1. Mg₂Ge₃O₈(101̄2) surface (space group P6₃mc, no. 186): r²SCAN (remark: may be polar) surface energy 1.4 J/m²
2. anti-Ruddlesden–Popper Ca₄Bi₂O: perturbation theory (r2SCAN) electronic permittivity, as AMSET was given it 8.7
3. SrLaZnRuO₆ (space group P2₁, no. 4): HSE06 computed band gap 2.6 eV
4. ZnTe6O13 (space group R-3): r²SCAN computed least direct gap 3.55 eV
5. gamma-magnesium silver antimonide: r²SCAN spin polarisation of the current, negative for the minority spin 0.00 %, lowest plasma frequency of any direction 2.51 eV, highest plasma frequency of any direction 2.51 eV, resistivity times mean free path 53.0 10⁻¹⁶ Ω m², resistivity times mean free path, along the best axis 53.0 10⁻¹⁶ Ω m², resistivity times mean free path, along the worst axis 53.0 10⁻¹⁶ Ω m²
6. LiSiBO₄ (space group I4̄, no. 82): r2SCAN+rVV10 volume 9 Å³ per atom [experiment: volume = 9.29 Å³/atom (diffraction)]
7. epsilon-silver vanadium oxide (space group C2/m, no. 12): HSE06 (remark: without LO-TO splitting) highest zone-center phonon frequency 1066 cm⁻¹
8. BaZnSb₂ (space group I4/mmm, no. 139): r²SCAN volume 30 Å³ per atom
9. cubic double perovskite barium magnesium tungstate(110) surface: r²SCAN surface energy 1.2 J/m²
10. La₄CoNi (space group P2₁/m, no. 11): r²SCAN formation energy -0.1 eV per atom
11. CuIn5Te8 (space group C2), (12-1) surface: r2SCAN+rVV10 surface energy 0.5 J/m²
12. MgRuO₄ (space group P2/c, no. 13): r²SCAN net magnetic moment 0.0 μB per atom
13. Ag₂Au₈In (space group C2/m, no. 12): r²SCAN plasma energy in r2SCAN 6.68 eV, resistivity at 300 K of a square wire 8 nm wide in r2SCAN 20.5 μΩ cm, phonon-limited resistivity at 77 K by Ziman's formula 1.72 μΩ cm, Drude lifetime of the electrons at 300 K in r2SCAN 14.3 fs, rise of the phonon-limited resistivity with temperature at 300 K in r2SCAN 0.340 % per K, ratio of the highest to the lowest resistivity by direction in r2SCAN 1.15
14. Sr₂PdCu (space group P2₁/m, no. 11): r²SCAN net magnetic moment 0.0 μB per atom
15. In₂AlN₃ (space group P6₃mc, no. 186): r²SCAN electronic permittivity 6.43, lowest optical vibration at Γ 54 cm⁻¹, highest vibration at Γ, with the longitudinal shift 803 cm⁻¹, mean frequency of the polar vibrations 448 cm⁻¹
16. Ag₂CuAsSe₄ (space group I4̄, no. 82): HSE06 computed band gap 0.6 eV
17. Cs4PaO5 (space group I4): TASK computed band gap 0.1 eV
18. Sc₅Sn₄ (space group Cmce, no. 64): r²SCAN formation energy -0.7 eV per atom
19. Ti₅CuBi₃ (space group P6₃/mcm, no. 193): r²SCAN volume 19 Å³ per atom
20. NaBeAs (space group P63/mmc): r2SCAN+rVV10 shear modulus 39 GPa, Young's modulus 92 GPa
21. Sc₄RhIn(111) surface (space group F4̄3m, no. 216): PBEsol surface energy 1.3 J/m²
22. In5P3S3 (space group Pmm2): HSE06 computed least direct gap 1.73 eV, computed band gap with spin-orbit coupling 1.73 eV
23. MgPd₃As (space group Pnma, no. 62): r2SCAN+rVV10, with independent particles film's extinction coefficient k at 193 nm 1.53, film's refractive index n at 193 nm 1.34, thickness for an optical density of 3 at 193 nm 72 nm
24. Ni4Ge3Si (space group P21/m): r²SCAN formation energy -0.3 eV per atom
25. MgSn(BO3)2 (space group R-3): r²SCAN lattice thermal conductivity along a at 300 K by the Boltzmann equation in r2SCAN 17.71 W/(m K), lattice thermal conductivity along b at 300 K by the Boltzmann equation in r2SCAN 17.71 W/(m K), lattice thermal conductivity along c at 300 K by the Boltzmann equation in r2SCAN 12.19 W/(m K), free path beyond which half of the heat is carried at 300 K by the Boltzmann equation in r2SCAN 58.9 nm, mean lattice thermal conductivity with one isotope of each element at 300 K by the Boltzmann equation in r2SCAN 16.62 W/(m K), share of the heat-carrying phonons' scattering that is by four-phonon collisions at 300 K by the Boltzmann equation in r2SCAN 3.1 %
26. Bi₄InTe₇ (space group P3̄m1, no. 164): r2SCAN+rVV10 spin polarisation of the current, negative for the minority spin 0.00 %, root-mean-square Fermi velocity 2.14 10⁵ m/s, lowest plasma frequency of any direction 0.76 eV, resistivity times mean free path 91.6 10⁻¹⁶ Ω m², resistivity times mean free path, along the best axis 74.8 10⁻¹⁶ Ω m², resistivity times mean free path, along the worst axis 166.4 10⁻¹⁶ Ω m²
27. Ca3Ti2O7 (space group I4/mmm): r²SCAN net magnetic moment 0.0 μB per atom
28. chalcopyrite silver selenogallate: r2SCANh static dielectric constant 10 [experiment: static permittivity = 8.94 (in the basal plane, 300 K, infrared)]
29. CaCdZn₂O₄ (space group I4̄2m, no. 121): r²SCAN net magnetic moment 0.0 μB per atom
30. K4Hf5O12 (space group P-3m1): HSE06 computed least direct gap 4.79 eV, density 6.82 g/cm³, energy above competing phases -15 meV/atom
31. ordered GaSb₀.₇₅As₀.₂₅ (space group P4̄3m, no. 215), temperature: 900, bands: hse06, carriers: electrons, doping: 19: strained cells' stresses (r2SCAN+rVV10) longitudinal modulus, as AMSET was given it 109 GPa
32. Dy₃CuO(130) surface (space group Cmcm, no. 63): r²SCAN work function 3.1 eV